Computed values

With r2SCAN meta-GGA, we obtain for Ba₃SrTa₂O₉ (P6₃/m, No. 176) (+2.4% (0001) biaxial strain, out-of-plane dimension fixed) (remark: doubtful) a hole mass (harmonic mean over directions) of 6.989 m_e.

Calculations on MgVBr₆ (R-3, No. 148) ((0001) biaxial strain, ε = -1.5%) with r2SCAN meta-GGA yield a density of states within about 0.2 eV of the Fermi level of 0.512 states/eV per atom, a spin polarisation near the Fermi level of 99.83 %, a largest spin moment on one atom of 1.405 μB, an energy relative to the unstrained cell of 2.072 meV/atom and a mean in-plane stress, positive in tension of -0.863 GPa.

With MACE-MPA-0 (machine-learned potential), we obtain for Rh₂Al₂Si (P-3m1, No. 164) a volume of 15 Å³ per atom.

Calculations on C₆H₅BrN₂ (P-1, No. 2) with HISS+SOC yield a calculated band gap of 3.4 eV.

With r2SCAN meta-GGA, we obtain for Pt₃Ni₂ (P-1, No. 2) (in the ferromagnetic phase) a magnetic moment of 0.6 μB per atom.

Calculations on Ti₂NbCu₁₂ (I4/m, No. 87) with PBEsol+DMFT yield a largest lasting moment of a d shell in the paramagnet of 0.302 μB, a largest instantaneous moment of a d shell of 1.792 μB and a mass enhancement of the quasiparticles of 1.175.

Calculations on Ni₄Au₃In₃ (P2/m, No. 10) with HISS yield a volume of 17 Å³ per atom.

With GFN1-xTB (tight binding), we obtain for TaW₇ (Cmmm, No. 65) an elastic Debye temperature of 381.6 K.

Calculations on Y₃Pt₂Hg₃ (P-62m, No. 189) with DFT (PBEsol) yield a density of states within about 0.2 eV of the Fermi level of 0.614 states/eV per atom.

Calculations on IrSbTe (Pmn21) with LAK yield a formation energy of -0.5 eV per atom.

With HSE06 hybrid DFT, we obtain for Nb₆FeSb₂ (P-62m, No. 189) a lowest optical phonon at the zone centre (negative if imaginary) of 65.12 cm⁻¹.

With HSE06 hybrid DFT, we obtain for Nb2WRe5 (Imm2) a density of states within about 0.2 eV of the Fermi level of 0.651 states/eV per atom.

Calculations on GaAlPAs (Pmm2) (at 3 GPa) with M08-SO yield a calculated smallest direct gap of 3.892 eV.

With evGW0@r2SCAN, we obtain for SiGe₅N₈ (Pm, No. 6) (+1.8% shear deformation between [001] and [010]) a calculated smallest direct gap of 4.833 eV.

With SevenNet-0 (machine-learned potential), we obtain for VMoPd8 (P4/m) (on the lattice of VMoNi8) an elastic constant C11 of 861.9 GPa, an elastic constant C12 of 711.3 GPa, an elastic constant C13 of 805.6 GPa, an elastic constant C33 of 795.9 GPa and an elastic constant C44 of 240.3 GPa.

With rSCAN, we obtain for IrB2 (Pmmn) a density of states within about 0.2 eV of the Fermi level of 0.261 states/eV per atom.

With HSE06 hybrid DFT, we obtain for NaNbS₂ (P-6m2, No. 187) a lattice constant a of 3.385 Å, a lattice constant c of 7.155 Å, a density of 4.211 g/cm³, a mean distance to the nearest neighbour of 2.574 Å, a shortest distance from S to its first shell of neighbours of 2.492 Å and a longest distance from S to its first shell of neighbours of 2.492 Å.

Calculations on Ba₂IrO₆ (Fm-3m, No. 225) ((110) biaxial strain, ε = +4.5%) with optB86b-vdW yield a calculated band gap of 0.0 eV.

Calculations on Sr₂AuZn (P2₁/m, No. 11) with r2SCAN meta-GGA yield a mean distance from the Au site to its 2 nearest neighbours of 2.678 Å.

With CHGNet 0.3.0 (machine-learned potential), we obtain for VMoF6 (P4/mmm) (P4/mmm order with 67% unlike pairs) a volume of 17 Å³ per atom.

Calculations on Au₃BiTe₄ (C2/m, No. 12) with PET-OMat-S (machine-learned potential) yield a lowest optical phonon at the zone centre (negative if imaginary) of -58.65 cm⁻¹.

With r2SCAN+D3(BJ), we obtain for C₅H₆N₂O₄ (P-1, No. 2) (at 6 GPa) a volume of 8 Å³ per atom. In experiments on C5H6N2O4 (P-1) at ambient pressure, the volume is 9.88 Å³/atom (293 K, diffraction).

With DFT-LDA, we obtain for RhAl₃ (P6₃/mmc, No. 194) (remark: without LO-TO splitting) a highest zone-center phonon of 392 cm⁻¹.

Calculations on Rb₂TlAuH₆ (Fm-3m, No. 225) with WC yield an elastic Debye temperature of 239.4 K.

With HSE06 hybrid DFT, we obtain for Ag4CdHgSn2S4Se4 (P1) a calculated smallest direct gap of 0.891 eV.

Calculations on Cu₂CdGeSe₂Te₂ (P1, No. 1) (ordered, space group P1, 67% unlike pairs) with r2SCAN meta-GGA yield an energy relative to the C2 order of 13.60 meV/atom.

Calculations on Cs3SF (Pm-3m) (on the lattice of Rb3SF) with G0W0+BSE yield a median energy of the optical transitions of 8.356 eV.

With OFR2, we obtain for alpha-elemental iron a magnetic moment of 2.2 μB per atom. As measured, Fe (Im-3m) has a saturation moment per atom of 2.2 μB (bcc).

With r2SCAN meta-GGA, we obtain for Pt4Cu3Al (I4/mmm) (-2% biaxial strain in the (001) plane) a strain normal to the (001) plane of 3.294 %.

With DFT (PBEsol), we obtain for Sr₃Al₃Si₂VO₁₄ (P321, No. 150) (remark: without LO-TO splitting) a highest zone-center phonon of 981 cm⁻¹.

Calculations on BaV₃O₈ (C2/m, No. 12) ((001) biaxial strain, ε = -1%) with PET-OMat-S (machine-learned potential) yield an energy relative to the unstrained cell of 1.082 meV/atom and a mean in-plane stress, positive in tension of -1.045 GPa.

Calculations on TiCu₆Al₅ (Cmmm, No. 65) with r2SCAN+rVV10+SOC yield a volume of 13 Å³ per atom.